DFT results

Task: estimate the r²SCAN+D3(BJ) result for HfPtS₄ (P2/m, No. 10) ((100) biaxial strain, ε = +1.5%).
Answer: a 5.708 angstrom, cell parameter along the b axis 3.648 angstrom, cell parameter along the c axis 6.034 angstrom, crystal density 6.635 g/cm3, average nearest-neighbor distance ⟨dNN⟩ 2.446 angstrom and shortest S–X distance (X in the first shell) 2.421 angstrom

Task: estimate the rev-vdW-DF2 result for Ga3AlB2N6 (Amm2) (at 0.5 GPa).
Answer: a 6.516 angstrom, cell parameter along the b axis 2.898 angstrom, cell parameter along the c axis 15.76 angstrom, crystal density 3.815 g/cm3, average nearest-neighbor distance ⟨dNN⟩ 1.637 angstrom and shortest Al–X distance (X in the first shell) 1.770 angstrom

Q: What does DFT-PBE give for Ca2SeTe (R-3m)?
A: The a is 4.365 angstrom, the cell parameter along the c axis is 21.48 angstrom, the crystal density is 4.031 g/cm3, the average nearest-neighbor distance ⟨dNN⟩ is 3.059 angstrom, the shortest Ca–X distance (X in the first shell) is 3.025 angstrom and the longest Ca bond length in the first coordination shell is 3.160 angstrom.

Q: What does DFT-PBE give for Hf₂ZrNbN₄ (P2/m, No. 10) ((001) biaxial strain, ε = +2.4%)?
A: The a is 5.662 angstrom, the cell parameter along the b axis is 3.268 angstrom, the cell parameter along the c axis is 5.475 angstrom, the crystal density is 10.43 g/cm3, the average nearest-neighbor distance ⟨dNN⟩ is 2.266 angstrom and the shortest Hf–X distance (X in the first shell) is 2.248 angstrom.

Task: estimate the DFT-PBE result for Ba₄PbTi₅O₁₅ (P4/mmm, No. 123) ((001) biaxial strain, ε = +0.75%).
Answer: a 4.040 angstrom, cell parameter along the c axis 19.93 angstrom, crystal density 6.309 g/cm3, average nearest-neighbor distance ⟨dNN⟩ 2.170 angstrom, shortest Ba–X distance (X in the first shell) 2.845 angstrom and longest Ba bond length in the first coordination shell 2.857 angstrom

Task: estimate the DFT-PBE result for scheelite-type yttrium chromate(V) ((001) biaxial strain, ε = -2%).
Answer: a 4.939 angstrom, cell parameter along the c axis 11.57 angstrom, crystal density 4.821 g/cm3, average nearest-neighbor distance ⟨dNN⟩ 1.812 angstrom, shortest Y–X distance (X in the first shell) 2.306 angstrom and longest Y bond length in the first coordination shell 2.433 angstrom
In the lab, unstrained YCrO4 (I41/a) shows a = 5, c = 11.259 Å (synchrotron powder XRD).

Task: estimate the DFT-PBE result for Sn₂GeSi₇ (Cm, No. 8) ((010) biaxial strain, ε = -1%).
Answer: a 20.75 angstrom, cell parameter along the b axis 4.064 angstrom, cell parameter along the c axis 5.680 angstrom, crystal density 3.651 g/cm3, average nearest-neighbor distance ⟨dNN⟩ 2.408 angstrom and shortest Si–X distance (X in the first shell) 2.353 angstrom

Q: What does DFT-PBE give for MgCd₃Se₄ (Amm2, No. 38) (+3% strain applied along the [100] axis)?
A: The a is 4.487 angstrom, the cell parameter along the b axis is 8.706 angstrom, the cell parameter along the c axis is 12.02 angstrom, the crystal density is 4.793 g/cm3, the average nearest-neighbor distance ⟨dNN⟩ is 2.648 angstrom and the shortest Cd–X distance (X in the first shell) is 2.679 angstrom.

Q: What does DFT-PBE give for antifluorite Li2S (Fm-3m)?
A: The a is 5.701 angstrom, the crystal density is 1.646 g/cm3, the average nearest-neighbor distance ⟨dNN⟩ is 2.469 angstrom, the shortest Li–X distance (X in the first shell) is 2.469 angstrom and the longest Li bond length in the first coordination shell is 2.469 angstrom.
When it is measured, a = 5.716 Å (antifluorite, ambient conditions) and the density is 1.66 g/cm³ (given as specific gravity).

Task: estimate the DFT-PBEsol result for HfSnO₄ (Cmmm, No. 65) (+2.4% strain applied along the [001] axis).
Answer: a 6.710 angstrom, cell parameter along the b axis 6.781 angstrom, cell parameter along the c axis 3.271 angstrom, crystal density 8.059 g/cm3, average nearest-neighbor distance ⟨dNN⟩ 2.067 angstrom and shortest Sn–X distance (X in the first shell) 2.062 angstrom

Q: What does PBE+U give for Fe₃ReO₆ (P2₁/c, No. 14)?
A: The a is 5.373 angstrom, the cell parameter along the b axis is 5.320 angstrom, the cell parameter along the c axis is 9.445 angstrom and the interaxial angle β in the conventional cell is 124.2 degrees.

Task: estimate the DFT-PBE result for MnZnSb2O7 (C2).
Answer: a 6.383 angstrom, cell parameter along the b axis 9.667 angstrom, cell parameter along the c axis 5.371 angstrom, crystal density 4.792 g/cm3, average nearest-neighbor distance ⟨dNN⟩ 1.960 angstrom and interaxial angle β in the conventional cell 95.65 degrees

Task: estimate the DFT-r2SCAN result for In₂GaP₂As (P3m1, No. 156).
Answer: a 4.114 angstrom, cell parameter along the c axis 10.13 angstrom, crystal density 4.878 g/cm3 and average nearest-neighbor distance ⟨dNN⟩ 2.477 angstrom

Task: estimate the DFT-PBEsol result for cadmium metaarsenate (P3̄1m, No. 162) ((0001) biaxial strain, ε = +3%).
Answer: a 5.027 angstrom, cell parameter along the c axis 4.766 angstrom, crystal density 5.705 g/cm3, average nearest-neighbor distance ⟨dNN⟩ 1.929 angstrom, shortest As–X distance (X in the first shell) 1.878 angstrom and longest As bond length in the first coordination shell 1.878 angstrom
Measurements on unstrained CdAs2O6 (PbSb2O6 type, P-31m) find a = 4.83, c = 4.87 Å.

Task: estimate the DFT-PBEsol result for W₃Mo₂C₅ (Cm, No. 8) ((100) biaxial strain, ε = +1.5%).
Answer: a 7.503 angstrom, cell parameter along the b axis 2.943 angstrom, cell parameter along the c axis 9.988 angstrom, crystal density 12.72 g/cm3, average nearest-neighbor distance ⟨dNN⟩ 2.177 angstrom and shortest Mo–X distance (X in the first shell) 2.179 angstrom

Q: What does DFT-PBE give for ZrWGe₄ (P2, No. 3) ((001) biaxial strain, ε = +1%)?
A: The a is 6.940 angstrom, the cell parameter along the b axis is 5.077 angstrom, the cell parameter along the c axis is 8.680 angstrom, the crystal density is 9.214 g/cm3, the average nearest-neighbor distance ⟨dNN⟩ is 2.690 angstrom and the shortest W–X distance (X in the first shell) is 2.676 angstrom.

Q: What does PBE+D3(BJ) give for InGa3Se4 (P3m1) (-1% biaxial strain in the (0001) plane)?
A: The a is 3.798 angstrom, the cell parameter along the c axis is 16.17 angstrom, the crystal density is 5.260 g/cm3, the average nearest-neighbor distance ⟨dNN⟩ is 2.510 angstrom, the shortest Ga–X distance (X in the first shell) is 2.452 angstrom and the longest Ga bond length in the first coordination shell is 2.611 angstrom.

Task: estimate the DFT-PBEsol result for Li8SnO6 (R-3).
Answer: a 5.457 angstrom, cell parameter along the c axis 15.28 angstrom, crystal density 3.418 g/cm3 and average nearest-neighbor distance ⟨dNN⟩ 1.922 angstrom
In the lab, Li8SnO6 (R-3) shows a = 5.461, c = 15.278 Å (neutron diffraction).

Task: estimate the DFT-PBE result for YScSb₄ (Amm2, No. 38) ((100) biaxial strain, ε = -3.6%).
Answer: a 4.680 angstrom, cell parameter along the b axis 4.158 angstrom, cell parameter along the c axis 15.92 angstrom, crystal density 6.658 g/cm3, average nearest-neighbor distance ⟨dNN⟩ 3.096 angstrom and shortest Sc–X distance (X in the first shell) 3.082 angstrom

Q: What does rev-vdW-DF2 give for Ge₂SbAlTe₅ (P3m1, No. 156) (under 1.5 GPa pressure)?
A: The a is 4.146 angstrom, the cell parameter along the c axis is 16.62 angstrom, the crystal density is 6.254 g/cm3, the average nearest-neighbor distance ⟨dNN⟩ is 2.889 angstrom, the shortest Ge–X distance (X in the first shell) is 2.893 angstrom and the longest Ge bond length in the first coordination shell is 3.011 angstrom.

Q: What does PBE+D3(BJ) give for Ti2SiTe6 (C2/m) (-2% biaxial strain in the (001) plane)?
A: The a is 19.74 angstrom, the cell parameter along the b axis is 3.556 angstrom, the cell parameter along the c axis is 6.414 angstrom, the crystal density is 6.566 g/cm3, the average nearest-neighbor distance ⟨dNN⟩ is 2.705 angstrom and the shortest Ti–X distance (X in the first shell) is 2.719 angstrom.

Q: What does DFT-PBE give for MnFeNi₂ (Pmmm, No. 47)?
A: The a is 2.628 angstrom, the cell parameter along the b axis is 3.425 angstrom, the cell parameter along the c axis is 5.267 angstrom, the crystal density is 7.994 g/cm3, the average nearest-neighbor distance ⟨dNN⟩ is 2.522 angstrom and the shortest Ni–X distance (X in the first shell) is 2.515 angstrom.

Task: estimate the DFT-PBE result for Sr₂TiRuO₆ (P4/mbm, No. 127) ((001) biaxial strain, ε = +2%).
Answer: a 5.661 angstrom, cell parameter along the c axis 7.875 angstrom, crystal density 5.528 g/cm3, average nearest-neighbor distance ⟨dNN⟩ 2.113 angstrom, shortest Ru–X distance (X in the first shell) 1.995 angstrom and longest Ru bond length in the first coordination shell 2.029 angstrom

Task: estimate the DFT-PBE result for Pd₃Au₃Sn₂ (R3̄m, No. 166).
Answer: a 4.600 angstrom, cell parameter along the c axis 23.73 angstrom, crystal density 13.15 g/cm3 and average nearest-neighbor distance ⟨dNN⟩ 2.780 angstrom

Q: What does DFT-PBE give for wurtzite cadmium(II) selenide (-1% strain applied along the [0001] axis)?
A: The a is 4.401 angstrom, the cell parameter along the c axis is 7.088 angstrom, the crystal density is 5.346 g/cm3, the average nearest-neighbor distance ⟨dNN⟩ is 2.683 angstrom, the shortest Se–X distance (X in the first shell) is 2.683 angstrom and the longest Se bond length in the first coordination shell is 2.683 angstrom.
When unstrained CdSe (P63mc) is measured, a = 6.05 Å and the density is 5.74 g/cm³ (300 K).

Q: What does PBE+U give for SrAs₂V₂O₈ (R3̄, No. 148)?
A: The a is 5.086 angstrom and the cell parameter along the c axis is 23.08 angstrom.

Task: estimate the DFT-PBEsol result for fluorite-type PtAl2 (Fm-3m).
Answer: a 5.896 angstrom, crystal density 8.071 g/cm3, average nearest-neighbor distance ⟨dNN⟩ 2.553 angstrom, shortest Pt–X distance (X in the first shell) 2.553 angstrom and longest Pt bond length in the first coordination shell 2.553 angstrom
Measurements on it find a = 5.92 Å (cF12) and a density of 7.963 g/cm³ (X-ray).

Q: What does DFT-r2SCAN give for Ge₅Si₁₁ (Pm, No. 6) ((001) biaxial strain, ε = +1%)?
A: The a is 6.807 angstrom, the cell parameter along the b axis is 3.936 angstrom, the cell parameter along the c axis is 12.86 angstrom, the crystal density is 3.291 g/cm3, the average nearest-neighbor distance ⟨dNN⟩ is 2.379 angstrom and the shortest Ge–X distance (X in the first shell) is 2.386 angstrom.

Q: What does DFT-PBEsol give for strontium pernitride (I4/mmm, No. 139)?
A: The a is 3.776 angstrom, the cell parameter along the c axis is 6.230 angstrom, the crystal density is 4.322 g/cm3 and the average nearest-neighbor distance ⟨dNN⟩ is 1.663 angstrom.
In experiments on it, a = 3.805, c = 6.296 Å (298 K, powder X-ray diffraction).

Q: What does DFT-PBE give for Pb₄Sn₃Te₇ (C2/m, No. 12)?
A: The a is 20.03 angstrom, the cell parameter along the b axis is 4.597 angstrom, the cell parameter along the c axis is 11.27 angstrom, the crystal density is 7.176 g/cm3, the average nearest-neighbor distance ⟨dNN⟩ is 3.230 angstrom and the interaxial angle β in the conventional cell is 112.0 degrees.

Task: estimate the DFT-PBEsol result for Al₂AsSb (Cm, No. 8) (Cm atomic arrangement with 44% mixed pairs).
Answer: a 21.78 angstrom, cell parameter along the b axis 4.193 angstrom, cell parameter along the c axis 7.253 angstrom, crystal density 3.998 g/cm3, average nearest-neighbor distance ⟨dNN⟩ 2.527 angstrom and interaxial angle β in the conventional cell 109.4 degrees

Q: What does PBE+D3(BJ) give for TaMoSSe₃ (P3m1, No. 156) ((0001) biaxial strain, ε = -0.5%)?
A: The a is 3.306 angstrom, the cell parameter along the c axis is 12.51 angstrom, the crystal density is 7.657 g/cm3, the average nearest-neighbor distance ⟨dNN⟩ is 2.515 angstrom, the shortest Ta–X distance (X in the first shell) is 2.453 angstrom and the longest Ta bond length in the first coordination shell is 2.585 angstrom.